Simulation summary

AgHS (#39), -0.75% biaxial strain in the (100) plane / DFT (LDA) (remark: doubtful: it relaxed to a cell whose proportions differ from the given one's by over 8%; without LO-TO splitting) / highest optical phonon frequency at Γ 2106 cm-1
BaB2PbO6 (R-3), +3% biaxial strain in the (10-10) plane / DFT (r2SCAN) (remark: without LO-TO splitting) / highest optical phonon frequency at Γ 1201 cm-1
V2MoCr (#225) / DFT (r2SCAN) (remark: without LO-TO splitting) / highest optical phonon frequency at Γ 306 cm-1
Zr2Sn3S7Se3 (#156) / r²SCAN+D3(BJ) (remark: without LO-TO splitting) / highest optical phonon frequency at Γ 353 cm-1
TaNb2Cr2Mo (#65), -2.4% biaxial strain in the (010) plane / DFT (PBEsol) (remark: without LO-TO splitting) / highest optical phonon frequency at Γ 285 cm-1
HfNbZn2 (#225) / DFT (r2SCAN) (remark: without LO-TO splitting) / highest optical phonon frequency at Γ 195 cm-1
K3ScCl6 (R-3), +1.6% uniaxial strain along [0001] / DFT (PBEsol) (remark: without LO-TO splitting) / highest optical phonon frequency at Γ 283 cm-1
HgIn4As4Te (#160) / DFT (r2SCAN) (remark: without LO-TO splitting) / highest optical phonon frequency at Γ 219 cm-1
HfZrMoRh (#99), at 9 GPa / DFT (PBEsol) (remark: doubtful: differences from other cells or methods may come from unequal k-meshes, smearings or other settings; without LO-TO splitting) / highest optical phonon frequency at Γ 232 cm-1
α-SnS (#62), +1% biaxial strain in the (100) plane / DFT (r2SCAN) (remark: without LO-TO splitting) / highest optical phonon frequency at Γ 297 cm-1
dhcp Pd, -0.8% uniaxial strain along [11-20] / hybrid DFT (HSE06) (remark: without LO-TO splitting) / highest optical phonon frequency at Γ 218 cm-1
K2AuH5 (#107) / DFT (r2SCAN) (remark: without LO-TO splitting) / highest optical phonon frequency at Γ 2077 cm-1
PbCd2Te3 (#9) / PET-OMat-S (machine-learned potential) (remark: doubtful: it relaxed to a cell whose proportions differ from the given one's by over 8%; without LO-TO splitting) / highest optical phonon frequency at Γ 134 cm-1
BaMgPH (#186) / DFT (r2SCAN) (remark: without LO-TO splitting) / highest optical phonon frequency at Γ 1187 cm-1
C15 TaCr2 / DFT (PBEsol) (remark: without LO-TO splitting) / highest optical phonon frequency at Γ 421 cm-1
Na2MgSiSe4 (#121), on the lattice of Na2CdSiSe4 / N12 (remark: without LO-TO splitting) / highest optical phonon frequency at Γ 414 cm-1
GaAl2BN4 (#82), at 8 GPa / DFT (PBEsol) (remark: without LO-TO splitting) / highest optical phonon frequency at Γ 821 cm-1
CuPt3Al8 (#221) / DFT (r2SCAN) (remark: doubtful; without LO-TO splitting) / highest optical phonon frequency at Γ 329 cm-1
KCu3Se2 (#164) / DFT (LDA) (remark: doubtful: it relaxed to a cell whose proportions differ from the given one's by over 8%; without LO-TO splitting) / highest optical phonon frequency at Γ 370 cm-1
PtP2 (C2/c) / DFT (r2SCAN) (remark: without LO-TO splitting) / highest optical phonon frequency at Γ 486 cm-1
In4AlP4As (#119), at 1 GPa / DFT (r2SCAN) (remark: without LO-TO splitting) / highest optical phonon frequency at Γ 413 cm-1
Cu2MoBr6 (R-3), +1.2% biaxial strain in the (0001) plane / rVV10 (remark: without LO-TO splitting) / highest optical phonon frequency at Γ 211 cm-1
beta-KrF2 (P42/mnm) / DFT (LDA) (remark: without LO-TO splitting) / highest optical phonon frequency at Γ 548 cm-1
anatase TiO2 (#141) / GFN1-xTB (tight binding) (remark: without LO-TO splitting) / highest optical phonon frequency at Γ 535 cm-1 [expt.: highest zone-centre phonon 639 cm⁻¹ (anatase, powder, Raman)]